Simulation summary

Formula & Space group & System & Functional & Remark & Result & expt. \\
\hline
V$_4$Ag$_{11}$KO$_{16}$ & Pbca & - & r2SCAN0 & - & theoretical E$_g$^dir 3.25 eV & - \\
reedmergnerite (NaSi$_3$BO$_8$) & - & - & r2SCANh & - & effective isotropic shear modulus μ 51.5 GPa; Young's modulus of a randomly oriented polycrystal 126 GPa; Poisson's ratio of a randomly oriented polycrystal 0.228; elastic stiffness constant C$_{11}$ 233 GPa; elastic stiffness constant C$_{12}$ 13.4 GPa; elastic stiffness constant C$_{13}$ 51.4 GPa & - \\
Cu$_2$CeSi$_2$ & I4/mmm & - & PBE0 & - & net magnetic moment μ 0.21 μB per atom & - \\
WOF$_4$ & P$\bar{1}$ & - & revPBE+D3 & D3 may have made this false & volume per atom 15.9 Å3/atom & WOF4 (C2/m): volume = 14.86 Å³/atom (diffraction) \\
gamma-CuTi-type AgTi & - & - & vdW-DF-cx & - & lattice constant a 2.882 Å; lattice parameter c 8.037 Å & a = 4.11 Å (tP4) \\
GaCr$_2$C & P6$_3$/mmc & - & r2SCAN+D4 & - & elastic stiffness constant C$_{33}$ 291 GPa; elastic stiffness constant C$_{44}$ 105 GPa; elastic stiffness constant C$_{66}$ 85.8 GPa & - \\
Cr$_2$ZnO$_4$ & Fd$\bar{3}$m & - & MS2 & - & formation energy from the elements -2.15 eV atom⁻¹ & formation enthalpy = -1539 kJ/mol, or -2.279 eV/atom (third-law analysis of published high-temperature equilibria) \\
L12 Pt$_3$Fe & - & - & HSEsol & - & volume per atom 14.4 Å3/atom & volume = 14.42 Å³/atom (diffraction) \\
Al2W3O12 & Pbcn & - & PBE+D3 & D3 may have made this false & formation energy from the elements -2.41 eV atom⁻¹ & - \\
Bi12GeO20 & I23 & on the r2SCAN structure & G0W0 from HSE06 & - & theoretical band-gap energy 4.15 eV & band gap = 3.25 eV (optical) \\
Re$_3$B & Cmcm & - & r2SCAN+rVV10, corrected for spin-orbit coupling & - & formation energy from the elements -0.20 eV atom⁻¹ & - \\
PbFeO$_4$B & Pnma & - & PBE+D3 & D3 may have made this false & bulk modulus 68 GPa & - \\
USi2 & I41/amd & - & GGA-PBE & - & formation energy from the elements -0.34 eV atom⁻¹ & formation enthalpy = -131 kJ/mol, or -0.451 eV/atom (direct-reaction calorimetry) \\
OsTe2 & Pa-3 & on the r2SCAN structure & HSE & - & theoretical E$_g$^dir 0.55 eV & - \\
La3Se4 & I-43d & - & r²SCAN & - & compressional wave velocity v$_p$ 3.91 km/s & - \\
GdAs & Fm$\bar{3}$m & - & RPBE & - & volume per atom 26.4 Å3/atom & volume = 25.08 Å³/atom (diffraction) \\
CsCl-type IrY & - & - & revPBE & - & lattice constant a 3.449 Å & a = 3.4 Å \\
Bi$_2$Mg$_2$Ca & P$\bar{3}$m1 & - & r2SCAN+D3 & - & theoretical band-gap energy 1.07 eV & - \\
NdN & Fm-3m & on the r2SCAN structure & r2SCAN with independent particles and HSE06's gap, where absorption reaches 1 per μm & by direct transitions alone, 0.13 eV above the indirect gap; 4f levels left out & theoretical E$_g$,opt 0.71 eV & - \\
ZnHo$_2$BaO$_5$ & Pnma & - & r²SCAN & - & ε$_{inf}$ 4.21 & - \\
chalcopyrite GaAgS$_2$ & I$\bar{4}$2d & geometry optimized with r2SCAN & r2SCAN with spin-orbit coupling & - & theoretical E$_g$^dir 1.56 eV & band gap = 2.63 eV (chalcopyrite, direct) \\
corundum-type Ti$_2$O$_3$ & - & - & SCAN & - & effective isotropic shear modulus μ 95.2 GPa; Young's modulus of a randomly oriented polycrystal 251 GPa; Poisson's ratio of a randomly oriented polycrystal 0.321; elastic stiffness constant C$_{11}$ 356 GPa; elastic stiffness constant C$_{12}$ 164 GPa; elastic stiffness constant C$_{13}$ 187 GPa & shear modulus = 94.5 GPa, Poisson's ratio = 0.302 (α-Al2O3 type, 296 K, Hill average of single-crystal constants, ultrasonic pulse) \\
BiAgP$_2$S$_6$ & P$\bar{1}$ & - & LAK & - & formation energy from the elements -0.37 eV atom⁻¹ & - \\
Na$_6$Si$_3$OS$_8$ & P2$_1$/c & - & revTPSS & - & theoretical E$_g$^dir 3.82 eV & - \\